[r2SCAN+D3(BJ)-ATM] monoclinic AlGa6CN6 [C2], middle pair (remark: doubtful: the moment doesn't fit the electron count, so bands are partly filled on this k-mesh): calculated widest gap near the Fermi level = 1.812 eV, calculated gap between filled and empty levels = 0.000 eV
[DFT (r2SCAN)] Zn4P6N12O [I-43m], Ge substituting for P, 1 in 12: calculated widest gap near the Fermi level = 3.282 eV, calculated gap between filled and empty levels = 0.000 eV
[DFT (r2SCAN)] alpha-strontium metasilicate [C2/c], substitutional Mn on the Si site (site 2 of 2), 1 in 6: calculated widest gap near the Fermi level = 1.062 eV, calculated gap between filled and empty levels = 1.062 eV
[hybrid DFT (HSE06)] Ba2Si [Pnma], P substituting for Si, 1 in 8: calculated widest gap near the Fermi level = 0.358 eV, calculated gap between filled and empty levels = 0.000 eV
[evGW0@r2SCAN] SnS2 [I41/amd], Se substituting for Sn, 1 in 8: calculated widest gap near the Fermi level = 1.776 eV, calculated gap between filled and empty levels = 1.776 eV [lab value: undoped SnS2 (phase not stated): band gap 2.18 eV (bulk)]
[M06-SX] β-tellurium trioxide: calculated widest gap near the Fermi level = 3.400 eV, calculated gap between filled and empty levels = 3.400 eV [lab value: band gap 3.1 eV (reanalysis of a published diffuse reflectance spectrum)]
[DFT (r2SCAN)] BaN3Cl [P21/m], C substituting for N (3-fold site), 1 in 18: calculated widest gap near the Fermi level = 2.752 eV, calculated gap between filled and empty levels = 1.038 eV
[hybrid DFT (HSE06)] triclinic Al2Ga3PAs4 [P1]: calculated widest gap near the Fermi level = 2.045 eV, calculated gap between filled and empty levels = 2.045 eV
[DFT (r2SCAN)] layered perovskite Ta2SrLi2O7 [I4/mmm]: calculated widest gap near the Fermi level = 2.712 eV, calculated gap between filled and empty levels = 2.712 eV [lab value: band gap 3.9 eV (powder, diffuse reflectance)]
[PBE0] hexagonal CuF3 (copper(III) fluoride) [P6_322], neutral F monovacancy, 24-atom cell (remark: doubtful): calculated widest gap near the Fermi level = 2.002 eV, calculated gap between filled and empty levels = 2.002 eV, largest spin moment on one atom = 1.209 μB
[HLE16] triclinic AlIn4P2As3 [P1]: calculated widest gap near the Fermi level = 0.769 eV, calculated gap between filled and empty levels = 0.769 eV
[hybrid DFT (HSE06)] MgZn5SSe5 [Cm], neutral Se vacancy (site 5 of 5), 36-atom cell: calculated widest gap near the Fermi level = 2.404 eV, calculated gap between filled and empty levels = 2.404 eV
[HSE06+D3(BJ)] Mo4S5Te3 [Pm], Se substituting for Te (site 1 of 3), 1 in 6: calculated widest gap near the Fermi level = 0.991 eV, calculated gap between filled and empty levels = 0.991 eV
[hybrid DFT (HSE06)] tetragonal K2RbH2F [I4/mmm], neutral Rb antisite on the K site, 30-atom cell: calculated widest gap near the Fermi level = 4.842 eV, calculated gap between filled and empty levels = 4.842 eV
[DFT-LDA] Ni2SeS3, sheet (remark: doubtful: the result may owe much to the strain of another method's geometry): calculated widest gap near the Fermi level = 0.229 eV, calculated gap between filled and empty levels = 0.229 eV
[r2SCANh] rhombohedral GeSb2Te4 (GST124) [R3m] (remark: doubtful): calculated widest gap near the Fermi level = 0.516 eV, calculated gap between filled and empty levels = 0.516 eV